Compound, Space group, Case, Functional, Remark, Calculated band gap [eV], observed
Mg2Pd6B, P-62m, -, DFT (r2SCAN), -, 0.00, -
V4CoNi3Cu4, "P-1, triclinic", -, DFT (r2SCAN), -, 0.00, -
Sc4Nb4F27, "I4/mmm, tetragonal", -, hybrid DFT (HSE06), -, 0.00, -
CuMg30InV16O72, "P3, trigonal", -, hybrid DFT (HSE06), -, 1.27, -
Ca3(BO3)2, R-3c, -, r²SCAN0, -, 7.93, -
InAlTe2, I4/mcm, -, hybrid DFT (HSE06), -, 0.20, -
CoAlO3, "R3c, rhombohedral", -, r²SCAN0, -, 5.30, -
CaNd2Al2O7, I4/mmm, -, hybrid DFT (HSE06), 4f levels left out, 4.60, -
In23MoAs7Te24Se, "Cm, monoclinic", -, hybrid DFT (HSE06), -, 0.32, -
orthorhombic indium(II) sulfide, "Pnnm, orthorhombic", -, HSEsol, -, 2.04, "band gap 1.9 eV (single crystal, 300 K, optical measurements)"
BiNiSe, "Pmn2_1, orthorhombic", -, r²SCAN+rVV10, -, 0.00, -
Ga3F8, Cc, -, DD-r²SCANH with spin-orbit coupling, -, 1.43, -
Ba5BeTa24O66, C2, -, hybrid DFT (HSE06), -, 4.96, -
RaNiC2, "P4/nmm, tetragonal", -, hybrid DFT (HSE06), -, 0.95, -
UHf3C4, "R-3m, rhombohedral", -, DFT (r2SCAN), -, 0.00, -
Sc3Hf4N8, "R-3m, rhombohedral", spin-paired calculation, r²SCAN+rVV10, -, 0.00, -
CsTlCaSi4O10, P-1, -, hybrid DFT (HSE06), -, 5.25, -
Bi12RhTa2ReO28, "P1, triclinic", -, hybrid DFT (HSE06), -, 1.88, -
CaY2O4, "Fd-3m, cubic", -, hybrid DFT (HSE06), -, 5.81, -
Heusler Fe2VAl, -, -, TASK, -, 0.18, -
Ge9Se16F4, "P1, triclinic", -, hybrid DFT (HSE06), -, 2.49, -
ScTiO3, "Pnma, orthorhombic", -, DFT (r2SCAN), -, 0.11, -
Li15W4O20, "P-1, triclinic", -, r²SCAN+U, -, 1.02, -
Ca3CdZnAs2Se2, "R3m, rhombohedral", -, DFT (r2SCAN), -, 1.17, -